Computed values

When tetragonal CuGaTi4 (space group #97) is calculated with TM (remark: doubtful: it includes the strain energy of another functional's geometry), the formation energy is -0.18 eV atom⁻¹. We ran AM05 on tetragonal As2PbSi (space group #122) and found that its formation energy is 0.04 eV atom⁻¹. When tetragonal Ag2BaSi2 (space group #139) is calculated with optB86b-vdW, the formation energy is -0.29 eV atom⁻¹. When monoclinic platinum diarsenide (space group #15) is calculated with LDA, the formation energy is -0.32 eV atom⁻¹. Experimentally, PtAs2 (Pa-3) has a formation enthalpy of -175.7 kJ/mol, or -0.6071 eV/atom (powder, 298 K, torsion effusion decomposition pressures). When trigonal Al3PSb2 (space group #156) is calculated with HSE06, the formation energy is -0.35 eV atom⁻¹. When cubic AuBiF6 (space group #225) is calculated with HSE06 (remark: doubtful: a missing or small moment may come from starting with too little spin, or none), the formation energy is -1.53 eV atom⁻¹. We ran r2SCAN+rVV10 on rhombohedral strontium hexafluorotitanate (space group #166) and found that its formation energy is -3.97 eV atom⁻¹. We ran PBEsol on chalcopyrite silver aluminum telluride and found that its formation energy is -0.30 eV atom⁻¹. We ran SCAN+rVV10 on tetragonal AgMgZn (space group #107) and found that its formation energy is -0.17 eV atom⁻¹. When rhombohedral Al7As3N2P2 (space group #160) is calculated with SCAN (remark: doubtful: it includes the strain energy of another functional's geometry), the formation energy is -0.60 eV atom⁻¹. When tetragonal AsB5N2P2 (space group #119) is calculated with BLYP (remark: doubtful: it includes the strain energy of another functional's geometry), the formation energy is -0.19 eV atom⁻¹. When orthorhombic Pb6S2Se3Te (space group #38) is calculated with HSE06, the formation energy is -0.54 eV atom⁻¹. We ran r²SCAN on tetragonal CuGa2Ru (space group #123) and found that its formation energy is -0.20 eV atom⁻¹. We ran PBEsol on orthorhombic Ag2CdHfSe2Te2 (space group #42) and found that its formation energy is -0.39 eV atom⁻¹. When InGa3PSb3 (space group Cm) is calculated with OFR2, the formation energy is 0.05 eV atom⁻¹. We ran r2SCAN+rVV10 on cubic IrNi3 (space group #221) and found that its formation energy is 0.08 eV atom⁻¹. We ran HSE06+D3(BJ) on InGaSb2Se2Te4 (space group Pm) (remark: doubtful: it includes the strain energy of another functional's geometry) and found that its formation energy is -0.21 eV atom⁻¹. When Mg2CdBN3 (space group P63/mmc) is calculated with r²SCAN, the formation energy is -0.66 eV atom⁻¹. We ran PET-OMat-S+D3(BJ) (machine-learned potential) on trigonal Br3Cl3Na2Th (space group #157) and found that its formation energy is -2.11 eV atom⁻¹. When tetragonal Sn2TbZn (space group #129) is calculated with SevenNet-0 (machine-learned potential), the formation energy is -0.49 eV atom⁻¹. When orthorhombic Al3Rh (space group #59) is calculated with PBEsol, the formation energy is -0.57 eV atom⁻¹. When tetragonal GaPdV2 (space group #123) is calculated with WC (remark: doubtful: it includes the strain energy of another functional's geometry), the formation energy is -0.28 eV atom⁻¹. We ran r²SCAN on monoclinic C2SiZr (space group #8) and found that its formation energy is -0.19 eV atom⁻¹. We ran LDA on tetragonal Cs2NbO4Rb (space group #121) (remark: doubtful: it includes the strain energy of another functional's geometry) and found that its formation energy is -2.34 eV atom⁻¹. We ran PET-OMat-S (machine-learned potential) on trigonal N3RuZr2 (space group #164) and found that its formation energy is -1.09 eV atom⁻¹. We ran LDA on trigonal AuInSb2 (space group #156) and found that its formation energy is 0.11 eV atom⁻¹. We ran GAM on monoclinic InLi5O4 (space group #12) (remark: doubtful: it includes the strain energy of another functional's geometry) and found that its formation energy is -1.48 eV atom⁻¹. When tetragonal AuMg5 (space group #123) is calculated with MACE-MPA-0 (machine-learned potential), the formation energy is -0.20 eV atom⁻¹. We ran r²SCAN on rhombohedral O8Pd3 (space group #148) (remark: doubtful: two programs disagree under PBEsol) and found that its formation energy is -0.16 eV atom⁻¹. We ran PET-OMat-S (machine-learned potential) on Mg4La2ZnHg3 (space group Amm2) and found that its formation energy is -0.34 eV atom⁻¹. When rhombohedral AuIrSe2 (space group #166) is calculated with PET-OMAD-S (machine-learned potential), the formation energy is -0.16 eV atom⁻¹. When monoclinic AsNbSi3Ta (space group #8) is calculated with r²SCAN, the formation energy is -0.12 eV atom⁻¹.